First-principles data

Compound & Symmetry & System & Functional & Remark & Result & experimental value \\
\hline
IrSnS4 & P2/m, #10 & two-dimensional structure, 2 layers & DFT-LDA & doubtful: the cells may differ in a second way, such as a distortion that only some of them made, so their differences needn't come from the stated change & calculated bandgap energy 0.29 eV & - \\
ordered PtNiGe1.25Si0.75 & Cm, #8 & - & HSE06 hybrid DFT & - & mean density of states in a window of roughly ±0.4 eV centred on EF 0.242 states/eV per atom & - \\
WSSe & P-6m2, #187 & substitutional Br impurity at the S site, 1 in 8 & rev-vdW-DF2 & - & calculated maximum bandgap in the neighbourhood of the Fermi energy 0.549 eV; calculated HOMO-LUMO energy gap ΔEHL 0.000 eV & WSSe (P3m1): optical gap = 1.84 eV (film, 1 layer, photoluminescence band centre) \\
CaZr2TeO8 & Cmmm & Ba substituting for Ca, 1 in 4 & GAM & doubtful: it includes the strain energy of another functional's geometry & substitution energy 2.13 eV & - \\